formula & space group & case & theory & volume [Å³ per atom] & measured \\
\hline
Zn2Ga2O5 & R3m & - & LDA & 11 & - \\
Ca3SiO & Imma, No. 74 & (001) in-plane biaxial strain of -1% & PET-MAD-S 1.6 (machine-learned potential) & 20 & unstrained Ca3SiO (Pnma): volume 20.98 Å³/atom (diffraction) \\
disodium diselenide & R3m, No. 160 & - & PET-MAD-S 1.6+D3(BJ) (machine-learned potential) & 25 & - \\
KMg4As3 & R-3m, No. 166 & - & PBEsol & 25 & - \\
KBa2BiO5 & Immm, No. 71 & - & r²SCAN & 19 & - \\
Bi2ScAlO6 & R3, No. 146 & (0001) in-plane biaxial strain of -0.75% & r²SCAN+D3(BJ) & 12 & - \\
BaPdSn & P63/mmc, No. 194 & - & r²SCAN & 31 & - \\
Au2HgSnTe4 & I-42m, No. 121 & - & HSE06 & 33 & - \\